[PBEsol] Zn3Cd4SeTe6 (Cm): hole mass (harmonic mean over directions) = 0.159 m_e
[rev-vdW-DF2] orthorhombic GeS (Pnma), +2.4% biaxial strain in the (100) plane, other dimensions held (remark: doubtful): hole mass (harmonic mean over directions) = 0.527 m_e [experiment: unstrained GeS (orthorhombic layered, Pnma): hole mass 2.44 m_e (along c, 77 K, ARPES)]
[PBE+D3(BJ)] Zr2S3Se (P-3m1): hole mass (harmonic mean over directions) = 0.291 m_e
[GLLB-SC] AlN (F-43m), -2% biaxial strain in the (111) plane: hole mass (harmonic mean over directions) = 0.673 m_e
[PBEsol+U] Mg₅ZnO₆ (C2/m) (remark: doubtful): hole mass (harmonic mean over directions) = 1.957 m_e
[PBEsol] Cs₂Sr₂BrCl₅ (I4/mmm) (remark: doubtful): hole mass (harmonic mean over directions) = 1.603 m_e
[PBE] YScAlN3 (P3m1): hole mass (harmonic mean over directions) = 0.423 m_e, shear modulus (Hill average) = 109.7 GPa, Young's modulus (Hill average) = 276.0 GPa, elastic constant C11 = 348.3 GPa, elastic constant C12 = 126.7 GPa
[PBEsol] Ba₃HfSn₂O₉ (P4/mmm), -1% uniaxial strain parallel to [110]: hole mass (harmonic mean over directions) = 1.762 m_e, energy relative to the unstrained cell = 1.178 meV/atom, uniaxial stress, positive in tension = -2.467 GPa
[LDA] GaSc₆InN₈ (C2/m): hole mass (harmonic mean over directions) = 0.330 m_e
[PW91] Au8O3S (P-42m), +0.8% biaxial strain in the (001) plane: hole mass (harmonic mean over directions) = 0.269 m_e
[PBEsol] MgZn₄O₅ (C2/m), +1.5% uniaxial strain parallel to [001] (remark: doubtful): hole mass (harmonic mean over directions) = 0.884 m_e
[PBEsol] GeSi₃ (R3m): hole mass (harmonic mean over directions) = 0.185 m_e
[PBE+D3(BJ)] Hf₂TiSnS₈ (Cm), +3% biaxial strain parallel to (100) (remark: doubtful: the gap is so narrow that the bands may be inverted): hole mass (harmonic mean over directions) = 0.669 m_e
[RPBE] La₂ScTaO₇ (Cmmm), at the lattice parameters of La₂LuTaO₇: hole mass (harmonic mean over directions) = 1.469 m_e
[WC] Ge2Sc2S2Te3 (Cm), at 6 GPa (remark: doubtful: the gap is so narrow that the bands may be inverted): hole mass (harmonic mean over directions) = 0.379 m_e
[PBE] Mg₄SnSiO₈ (F-43m), (001) plane strained biaxially by +3%, remaining dimensions unchanged (remark: doubtful): hole mass (harmonic mean over directions) = 3.365 m_e
[GLLB-SC] wurtzite boron nitride, +2.4% uniaxial strain parallel to [1-100]: hole mass (harmonic mean over directions) = 0.635 m_e
[PBE] Pb₃ZrTi₂O₉ (Pm), uniaxial ε_[010] = -1.5%, ε⊥ = 0 (remark: doubtful): hole mass (harmonic mean over directions) = 0.510 m_e
[r2SCAN+D3(BJ)] lithium trisulfide (Cmc2₁): hole mass (harmonic mean over directions) = 1.334 m_e
[LDA] YGa₂AlN₄ (Pm): hole mass (harmonic mean over directions) = 1.730 m_e
[PBE] Ba₂ZrSnO₆ (C2/m), at the lattice parameters of Pb₂ZrSnO₆: hole mass (harmonic mean over directions) = 1.120 m_e
[PBEsol] Pb₂HfTiO₆ (R3m): hole mass (harmonic mean over directions) = 0.612 m_e, energy relative to the P4/mmm structure = -30.44 meV/atom
[r2SCAN] BeHg₃Zn₂Se₆ (Cm): hole mass (harmonic mean over directions) = 0.136 m_e
[PBE] ScInAl4N6 (Cm), -1.5% biaxial strain in the (001) plane (remark: doubtful): hole mass (harmonic mean over directions) = 1.711 m_e